DFT results

Crystal; Space group; Case; Theory; Remark; Result; experimental value
LiMgN; P42/mmc; -; an optimally tuned hybrid; -; calculated band-gap energy 4.09 eV; LiMgN (alloy, Fm-3m): band gap = 3.2 eV (photoacoustic spectroscopy)
Li2AgFeCl6; R-3; -; r2SCAN+U; -; calculated band-gap energy 1.60 eV; -
hexagonal thulium hydroxide; -; -; DFT-HSE06; 4f levels left out; calculated band-gap energy 5.49 eV; -
orthorhombic Cs2CaSn4; Cmcm; spin-restricted; DFT-r2SCAN; -; "density 3.92 g/cm^3; E_coh 2.74 eV/atom"; -
Li7MoTc5O24; Pmn21; -; DFT-r2SCAN; -; ΔE_f -1.88 eV/atom; -
monoclinic Ca2TiO4; P21/c; (101) surface; DFT-r2SCAN; -; surface energy σ 0.87 J m⁻²; -
triclinic Cu3Ti3I14; P1; -; r2SCAN+rVV10; the magnetic order is undecided; magnetic moment 0.05 μ_B/atom; -
Ge; I-43d; -; DFT-PBE; -; magnetic moment 0.00 μ_B/atom; -